Calculated properties

When Mg4Zn2S4TeSe (space group Cm) (+1.5% shear strain between [001] and [010]) is calculated with HSE, the avg. NN distance r_NN is 2.428 Å, the shortest bond length from Se to its first coordination sphere is 2.479 Å and the longest Se–X distance (X = first-shell neighbor) is 2.595 Å. We ran GGA-PBEsol on Cs2LiScCl6 (space group Fm-3m) (at 1 GPa) and found that its V/N is 25.2 Å³/atom. Measurements on Cs2LiScCl6 (R-3m) at ambient pressure find a volume of 27.66 Å³/atom (diffraction). We ran HSE on tetragonal ordered CuS0.5Te0.5 (space group P-4m2, no. 115) ((100) plane strained biaxially by +0.8%) and found that its mean density of states in a window of roughly ±0.2 eV centred on E_F is 0.441 states/eV per atom and its Fermi velocity averaged over the Fermi surface is 6.084 10⁵ m/s. When rhombohedral PdNiF6 (space group R-3, no. 148) is calculated with GGA-PBEsol (remark: without LO-TO splitting), the highest optical phonon frequency at Γ is 553 cm⁻¹. When rhombohedral KFePb2O6 (space group R3, no. 146) is calculated with MACE-MPA-0 (machine-learned potential) (remark: not the ground state; doubtful: it relaxed to a cell whose proportions differ from the given one's by over 8%), the G_H is 35.16 GPa, the VRH-averaged elastic modulus E is 92.37 GPa, the elastic constant C11 is 146.8 GPa, the elastic constant C12 is 75.12 GPa, the elastic constant C13 is 47.93 GPa and the elastic constant C33 is 119.4 GPa. We ran vdW-DF on trigonal Mg2Al2Te4Se (space group P-3m1, no. 164) (+1% [1-100] uniaxial strain) and found that its lowest optical-branch frequency at the BZ center (negative for an imaginary mode) is 31.10 cm⁻¹. We ran revM11 on monoclinic BaSr2NiO4 (space group C2/c, no. 15) (P = 7.5 GPa) and found that its net spin moment is 0.25 μB per atom. We ran LDA on orthorhombic GaAsO4 (space group C222_1, no. 20) (remark: doubtful: it includes the strain energy of another functional's geometry) and found that its E_f is -1.75 eV/atom. As measured, GaAsO4 (P3121) has a formation enthalpy of -240.6 kcal/mol (298 K). When triclinic Fe4GaZn (space group P-1, no. 2) is calculated with optB88-vdW, the mean density of states in a window of roughly ±0.4 eV centred on E_F is 0.528 states/eV per atom, the spin polarization P close to the Fermi level is 0.77 % and the maximum site-projected spin moment is 2.250 μB. When monoclinic ordered SnS1.5Se0.5 (space group Pm, no. 6) is calculated with HSE, the theoretical minimum vertical band gap is 1.919 eV. When cubic ScZrRu2 (space group Fm-3m, no. 225) is calculated with PBEsol+DMFT, the highest long-lived on-site d-electron moment in the paramagnetic (PM) phase is 0.055 μB, the largest instantaneous d-electron local moment is 1.441 μB and the quasiparticle mass enhancement factor m*/m_b is 1.059. We ran r²SCAN on orthorhombic B3As2Sb (space group Imm2, no. 44) ((010) plane strained biaxially by -2.4%) and found that its V/N is 14.5 Å³/atom. We ran HSE on tetragonal Pt4Ag6LiAu (space group I4/mmm, no. 139) and found that its lowest optical-branch frequency at the BZ center (negative for an imaginary mode) is 45.94 cm⁻¹. When trigonal CaAl2Ge2O8 (space group P-3, no. 147) is calculated with GGA-PBEsol, the K_0 is 96 GPa. We ran LDA on Ti2Se (space group P63/mmc) and found that its lowest optical-branch frequency at the BZ center (negative for an imaginary mode) is 97.47 cm⁻¹. We ran G0W0+BSE on cubic Ca3SbBr3 (space group Pm-3m, no. 221) and found that its 589 nm refractive index with excitonic contributions included is 2.199.